Compound & Space group & Theory & E_f [eV/atom] & experiment \\
\hline
Cu2Sb & P4/nmm & BEEF-vdW & 0.04 & formation enthalpy -12 kJ/mol (thermochemical compilation) \\